Calculated properties

formula  symmetry  case  method  remark  result  observed
Mg3Sn2ZnO6  P4mm, no. 99  -  HSE06+D3  -  lattice parameter a 3.892 Å; unit-cell edge length c 12.93 Å; mass density 3.999 g/cm3; mean nearest-neighbour (NN) spacing 2.022 Å; shortest O nearest-neighbour distance 1.948 Å; longest O–neighbour distance in the first coordination sphere 2.215 Å  -
HfSiO4  F-43m, no. 216  -  SCAN+rVV10  -  cell volume per atom 22.6 Å³/atom  HfSiO4 (I41/amd): volume = 10.73 Å³/atom (diffraction)
C20H16Br2  P-1, no. 2  1.5 GPa  PET-OMat-S+D3(BJ) (machine-learned potential)  -  cell volume per atom 9.3 Å³/atom  C20H16Br2 (P-1) at ambient pressure: volume = 10.60 Å³/atom (133 K, diffraction)
LaZrN2  R-3m  -  SevenNet-l3i5 (machine-learned potential)  -  enthalpy of formation -1.53 eV per atom  -
Y2ZrIr3  P4/mmm, no. 123  -  r2SCAN meta-GGA  -  electronic density of states near the Fermi level (within about 0.2 eV) 0.441 states/eV per atom  -
W3MoSe4Te4  Cm  -  rev-vdW-DF2  doubtful  effective mass of electrons 0.53 m_0  -
Mg4CeNdSi4  I4/mmm, no. 139  +2.25% [110]/[001] shear strain  DFT (PBEsol)  -  total magnetic moment per atom 0.41 μB per atom  -
AuNiS2  P63/mmc, no. 194  -  DFT (PBEsol)  -  enthalpy of formation -0.28 eV per atom  -